DFT results

r2SCAN+rVV10 gives CeBi2O4Se (P4/mmm) a G of 34 GPa and an E of 92 GPa.
r²SCAN predicts that La3SbN2 (P2_1/m) has an atomic volume of 26 Å³/atom.
As measured, MgSiO3 (Pnma) has a thermal conductivity of 5.1 W/(m K) (polycrystal, 295 K). r²SCAN predicts that bridgmanite (magnesium metasilicate) has a BTE-calculated LTC along the a axis at 300 K using r2SCAN of 15.04 W m⁻¹ K⁻¹, a b-axis lattice thermal conductivity at 300 K from the Boltzmann transport equation with r2SCAN of 16.04 W m⁻¹ K⁻¹, a lattice thermal conductivity along the c axis at 300 K (BTE, r2SCAN) of 16.19 W m⁻¹ K⁻¹, a Λ at κ_cum/κL = 0.5 (r2SCAN phonon BTE, 300 K) of 50.8 nm, a Tr(κL)/3 of the isotopically pure material at 300 K (BTE, r2SCAN functional) of 16.03 W m⁻¹ K⁻¹ and a four-phonon contribution to the total scattering rate of heat-carrying phonons at 300 K (BTE, r2SCAN) of 7.2 %.
r²SCAN gives GdZnGe (P6_3/mmc) a maximum local magnetic moment of 7.12 μ_B, a volume magnetization μ0M of 0.00 T, an absolute value of the spin polarization at EF of 0.00 % and a FM stabilisation energy against the most favourable competing order of -8 meV per magnetic atom.